Computed values

mBEEF run on CoPO₄ in Pnma, #62 (remark: not the ground state) finished: largest on-site spin moment = 3.056 Bohr magnetons [measured: ordered moment 3.1 μB (for Co, neutron powder diffraction)]
hybrid DFT (HSE06) run on Fe5Co3Pd2 in P4/mmm, (101) surface, 10.8 Å film (remark: doubtful: the result may have an error that comes from the set-up or the analysis) finished: largest on-site spin moment = 3.444 Bohr magnetons
hybrid DFT (HSE06) run on EuOBr in P4/nmm, (101) surface, 10.6 Å film finished: largest on-site spin moment = 5.973 Bohr magnetons
hybrid DFT (HSE06) run on CaMnCl₄ in P2/m, #10, 2D slab, 2 monolayers finished: largest on-site spin moment = 4.583 Bohr magnetons